With GGA-PBE, we obtain for W3Mo [P2/m] (-1.6% biaxial strain in the (100) plane) a longest distance from W to its first shell of neighbours of 2.797 Å and a strain normal to the (100) plane of 1.420 %.
Calculations on TmCo3Ag2 [P6/mmm, hexagonal] with GGA-PBEsol yield a volume of 15.6 Å³ per atom.
With GGA-PBEsol, we obtain for 4H-SiC (starting from P63mc structure 1) a lattice constant a of 3.078 Å, a lattice constant c of 10.07 Å, a density of 3.223 g/cm³, a mean distance to the nearest neighbour of 1.884 Å and a shortest distance from Si to another atom of 1.883 Å. As measured, it has a = 3.073, c = 10.053 Å (4H, 300 K, X-ray diffraction) and a density of 3.21 g/cm³ (4-layer polytype, ceramic, sintered, mixed 4H/6H, powder with 0.6 wt% O).
With GGA-PBEsol, we obtain for CoMg5O6 [P3m1, trigonal] a formation energy of -2.35 eV per atom.
Calculations on Ta6AlSiC4 [P-6m2, hexagonal] with GGA-PBE yield a lattice constant a of 3.124 Å, a lattice constant c of 18.71 Å, a density of 12.48 g/cm³ and a mean distance to the nearest neighbour of 2.297 Å.
With GFN1-xTB (tight binding), we obtain for ZnGa6SiN8 [P-42m] a volume of 12.8 Å³ per atom.
Calculations on beta-Si3N4 with MACE-MPA-0+D3(BJ) (machine-learned potential) yield a volume of 10.4 Å³ per atom. In the lab, it shows a volume of 10.40 Å³/atom (295 K, diffraction).
Calculations on ZnO [P4/mmm, tetragonal] (ε_biax = +2.4% in the (001) plane) with DFT-LDA yield an energy relative to the unstrained cell of 24.76 meV/atom.
With PW91, we obtain for Hg2SeTe [R-3m] a density of states within about 0.2 eV of the Fermi level of 0.572 states/eV per atom and a mean Fermi velocity of 6.452 10⁵ m/s.
Calculations on PbSrF4 [R-3m, rhombohedral] with GGA-PBEsol yield an elastic constant C33 of 111.2 GPa, an elastic constant C44 of 30.56 GPa, a Poisson's ratio (Hill average) of 0.331, a longitudinal speed of sound in a polycrystal of 4.279 km/s, a transverse speed of sound in a polycrystal of 2.150 km/s and an elastic Debye temperature of 281.8 K.
Calculations on Na2Bi2S3Te [Cm, monoclinic] (uniaxial ε_[100] = +1.6%, ε⊥ = 0) with GGA-PBE yield a mean distance to the nearest neighbour of 2.871 Å, a shortest distance from S to its first shell of neighbours of 2.797 Å and a longest distance from S to its first shell of neighbours of 3.331 Å.
Calculations on Cu3Au-type TaIr3 with DFT-LDA yield a volume of 14.3 Å³ per atom. In experiments on it, the volume is 14.67 Å³/atom (diffraction).